Computed values

Calculations on rhombohedral NaRhF6 (R-3, No. 148) with SevenNet-0 (machine-learned potential) (remark: doubtful: it relaxed to a cell whose proportions differ from the given one's by over 8%) yield a formation energy of -1.77 eV atom⁻¹. With MS0, we obtain for GaB4N3P2 (Imm2) an atomic volume of 9.3 Å³ per atom. With WC, we obtain for Fe2Pd3Ni (C2/m) a DOS within ~0.2 eV of E_F of 0.912 states/eV per atom, a spin polarization near the Fermi level of -67.97 % and a max. atomic spin moment m_s of 3.039 μB. With DFT-r2SCAN, we obtain for tetragonal ScCo2Ag (P4/mmm, No. 123) a magnetization M of 0.51 μB/atom. With DFT-r2SCAN, we obtain for tetragonal Zr2MoAu (P4/mmm, No. 123) a theoretical density of 10.28 g/cm³, an avg. NN distance r_NN of 2.897 Å, an a-axis length of 3.415 Å, a length of lattice vector c of 6.583 Å and a mean distance between the zirconium site and the 14 closest atoms of 3.116 Å. With rSCAN, we obtain for hexagonal YHBr2 (P6_3/mmc, No. 194) a hole effective mass (harmonic mean over directions) of 1.717 m₀. With DFT-PBEsol, we obtain for tetragonal MgCdZn2Te4 (P-4m2, No. 115) a lowest Γ-point phonon frequency excluding acoustic modes (imaginary reported as negative) of 35.46 cm^-1. Calculations on tetragonal SnZn4Se5 (I-4, No. 82) with DFT-r2SCAN yield a lowest Γ-point phonon frequency excluding acoustic modes (imaginary reported as negative) of 52.63 cm^-1. Calculations on Er2SbO2 (I4/mmm) with MS1 yield a theoretical energy band gap of 0.00 eV. With DFT (LDA), we obtain for ScZrRuCo (F-43m) (on the lattice of ScZrRuIr) (remark: doubtful) an average Fermi velocity of 3.503 10⁵ m/s. With AM05, we obtain for monoclinic Hg3In3As2PSe3 (Cm, No. 8) (+1.5% biaxial strain in the (010) plane) an elastic strain energy of 3.690 meV per atom and a mean biaxial stress (tension positive) of 1.389 GPa. With DFT-PBEsol, we obtain for pyrochlore Lu2V2O7 (+2.4% uniaxial strain along [110], other dimensions held) a DOS within ~0.4 eV of E_F of 0.481 states/eV per atom, a spin polarization near the Fermi level of 98.03 %, a max. atomic spin moment m_s of 0.894 μB, an elastic strain energy of 6.114 meV per atom and a stress along the uniaxial loading direction (positive for tension) of 7.239 GPa. In experiments on unstrained Lu2V2O7 (Fd-3m), the ordered moment is 0.95 μB (powder, for V, 5 K, SQUID saturation moment per V).